DFT results

formula  space group  case  theory  remark  result  measured
wurtzite BP  P6_3mc  +0.8% uniaxial strain along [11-20]  r²SCAN  -  volume 11.7 Å³/atom  unstrained BP (F-43m): volume 11.68 Å³/atom (diffraction)
ZrPt2Cu  I4/mmm  -  r²SCAN  -  density of states within about 0.2 eV of the Fermi level 0.380 states/eV per atom; mean Fermi velocity 5.644 10⁵ m/s; Drude plasma energy (mean over directions) 4.830 eV; Drude plasma energy (in the basal plane) 4.256 eV; Drude plasma energy (along c) 5.812 eV; resistivity times mean free path, ρλ (mean over directions) 13.47 10⁻¹⁶ Ω m²  -
ZnCd4In2S8  I-4m2  -  PBEsol+D3  -  hole mass (harmonic mean over directions) 0.445 m_e  -
Li7TaO6  R3  -1.2% uniaxial strain along [0001]  QSGW  -  calculated smallest direct gap 8.410 eV  -
NaBa4AuC2O10  I-42m  at 12 GPa  GGA-PBEsol  -  volume 13.1 Å³/atom  -
Al2BP2As  I-4m2  -2.4% biaxial strain in the (001) plane  LDA  -  volume 17.1 Å³/atom  -
TiTa2Al2  P4/mbm  -  r²SCAN  -  density 9.189 g/cm³; mean distance to the nearest neighbour 2.596 Å; lattice constant a 6.969 Å; lattice constant c 3.451 Å; mean distance from the Ta site to its 6 nearest neighbours 2.692 Å  -
MoPt3  Pmmn  +1.6% biaxial strain in the (100) plane  HSE  -  calculated band gap 0.00 eV  -
Pb6CdS7  I4/mmm  -  PET-OMAD-S (machine-learned potential)  -  lowest optical phonon at the zone centre (negative if imaginary) -53.63 cm⁻¹  -
BiTeF  P3m1  -  vdW-DF3-opt2  -  volume 25.0 Å³/atom  -
ordered Sn0.25Si0.75  C2/m  -  LDA  -  volume 22.7 Å³/atom  -
Ag2HfWO6  R-3  -  LDA  -  volume 11.8 Å³/atom  -
KInO2  R-3m  -  r²SCAN  -  volume 14.5 Å³/atom  -
Ag2Au2TeSe  Cmm2  -  rVV10  doubtful: the gap is so narrow that the bands may be inverted  electron effective mass 0.16 m_e  -
SrZn2PbTeSe3  Pm  -  GGA-PBEsol  -  elastic Debye temperature 192.7 K  -
Mg2AgAl  P6_3/mmc  -  GGA-PBEsol  without LO-TO splitting  highest zone-center phonon 291 cm-1  -
Ga2AlB3N2P4  Cm  -0.75% biaxial strain in the (001) plane  PET-OMAD-S (machine-learned potential)  -  lowest optical phonon at the zone centre (negative if imaginary) 89.38 cm⁻¹  -
Mg3Ge2ZnO6  Pm  -  rVV10  -  lowest optical phonon at the zone centre (negative if imaginary) -202.0 cm⁻¹  -
AgCuCdSiTe4  I-4  +1% biaxial strain in the (110) plane  CAM-B3LYP+SOC  -  volume 30.7 Å³/atom  -
Ag2TiCrS4  P2/m  -  MACE-MPA-0 (machine-learned potential)  -  formation energy -0.67 eV/atom  -
Mo  Im-3m  +1.5% uniaxial strain along [001]  AM05  -  volume 15.4 Å³/atom  unstrained Mo (Im-3m): volume 15.57 Å³/atom (diffraction)
MoNbRuCu  P2/m  -  MACE-MPA-0 (machine-learned potential)  -  volume 15.0 Å³/atom  -
MgGaP  P4/nmm  -  r2SCAN+D4  -  volume 19.1 Å³/atom  -
Ba3WO6  C2/m  -  PET-OMat-S (machine-learned potential)  -  shear modulus (Hill average) 21.33 GPa; Young's modulus (Hill average) 59.32 GPa; Poisson's ratio (Hill average) 0.391; longitudinal speed of sound in a polycrystal 4.283 km/s; transverse speed of sound in a polycrystal 1.814 km/s; elastic Debye temperature 234.2 K  -